Q: What does PBEsol+U give for hexagonal Gd2In (P6_3/mmc)?
A: The net magnetization is 5.08 μB per atom.

Q: What does LDA give for tetragonal CrMn2Pt (P4/mmm) (remark: doubtful)?
A: The net magnetization is 0.36 μB per atom.

Task: estimate the r2SCAN result for tetragonal Rb2MnI4 (I4/mmm).
Answer: net magnetization 0.00 μB per atom

Q: What does r2SCAN give for tetragonal Zr3FeRh2 (P4/mmm)?
A: The net magnetization is 0.20 μB per atom.

Task: estimate the AM05+SOC result for rhombohedral MgMnO3 (R-3) (remark: not the ground state).
Answer: net magnetization 0.60 μB per atom

Task: estimate the r2SCAN result for spinel MgV2O4 (Fd-3m) (-0.8% uniaxial strain along [001]) (remark: not the ground state).
Answer: net magnetization 0.57 μB per atom

Q: What does r2SCAN give for tetragonal GdNbO4 (I4_1/amd)?
A: The net magnetization is 1.17 μB per atom.

Task: estimate the HSE12 result for tetragonal HfRh2Co (P4/mmm).
Answer: net magnetization 0.66 μB per atom

Q: What does HISS give for rhombohedral CrWF6 (R-3)?
A: The net magnetization is 0.00 μB per atom.

Q: What does PBEsol+SOC give for MoMn2Al (Fm-3m) (-4.5% biaxial strain in the (001) plane) (remark: doubtful)?
A: The net magnetization is 0.53 μB per atom.

Task: estimate the r2SCAN+SOC result for MnIr5 (Cmmm).
Answer: net magnetization 0.39 μB per atom

Task: estimate the PBEsol+SOC result for Gd2BiO2 (I4/mmm) (-0.5% uniaxial strain along [001]).
Answer: net magnetization 2.77 μB per atom

Q: What does HSE06 give for MoF5 (C2/c)?
A: The net magnetization is 0.17 μB per atom.

Q: What does PBEsol give for trigonal ordered Hf0.5Ti1.5Zn (P-3m1) (constrained to the HfTi3Al2 lattice)?
A: The net magnetization is 0.17 μB per atom.

Q: What does LDA give for tetragonal HfNb2Mn3 (P4/mmm)?
A: The net magnetization is 0.00 μB per atom.

Task: estimate the r2SCAN result for rhombohedral MoCl3 (R-3c).
Answer: net magnetization 0.00 μB per atom

Task: estimate the r2SCAN+rVV10 result for tetragonal MgMnCo2 (P4/mmm) ((001) in-plane biaxial strain of -2.25%).
Answer: net magnetization 0.98 μB per atom

Q: What does AM05 give for trigonal IrPt5Ni3 (P31m)?
A: The net magnetization is 0.33 μB per atom.

Q: What does r2SCAN+rVV10 give for wolframite-type NiMoO4 (P2/c) ((001) in-plane biaxial strain of -3%) (remark: not the ground state)?
A: The net magnetization is 0.33 μB per atom.

Task: estimate the r2SCAN result for tetragonal Cr3WSb8 (P422) ((110) biaxial strain, ε_∥ = -3.6%, ε_⊥ = 0).
Answer: net magnetization 0.65 μB per atom

Task: estimate the HISS result for CaFeOS (P21) (+2.4% biaxial strain in the (100) plane, other dimensions held).
Answer: net magnetization 0.00 μB per atom

Q: What does LDA give for Ni2Ir (P-6m2)?
A: The net magnetization is 0.25 μB per atom.

Task: estimate the WC result for trigonal TiWCrC3 (P3m1) (constrained to the TiWTaC3 lattice).
Answer: net magnetization 0.34 μB per atom

Task: estimate the r2SCAN result for V3Ge2Sn (P3m1) (remark: doubtful).
Answer: net magnetization 0.30 μB per atom

Q: What does PBEsol give for tetragonal EuSc2O4I (P4/mmm)?
A: The net magnetization is 0.75 μB per atom.

Q: What does PBEsol+SOC give for Mn2SnO4 (Cmmm)?
A: The net magnetization is 0.00 μB per atom.
In experiments on Mn2SnO4 (spinel, Fd-3m), the saturation moment per atom is 0.0543 μB (magnetisation).

Task: estimate the PBEsol+SOC result for cubic Co2GaGe (Fm-3m).
Answer: net magnetization 0.30 μB per atom

Task: estimate the WC result for tetragonal BaMn2As2O (P4/mmm).
Answer: net magnetization 1.11 μB per atom

Task: estimate the PBEsol+U result for tetragonal Li3UO4 (I4/mmm) (uniaxial strain ε = +3% along [100]).
Answer: net magnetization 0.12 μB per atom

Q: What does LDA give for ilmenite NiTiO3 (R-3) (+4.5% uniaxial strain along [1-100]) (remark: not the ground state)?
A: The net magnetization is 0.40 μB per atom.
Experiment gives unstrained NiTiO3 (R-3) a saturation moment per atom of 0.446 μB (in a saturating field, 1.5 K, pulsed-field magnetisation).

Q: What does r2SCAN give for anhydrous copper nitroprusside (FeCuC5N6O) ((001) biaxial strain, ε_∥ = +2.4%, ε_⊥ = 0)?
A: The net magnetization is 0.07 μB per atom.

Task: estimate the PBEsol result for orthorhombic ordered Cs0.5Rb1.5CoO2 (Amm2).
Answer: net magnetization 0.60 μB per atom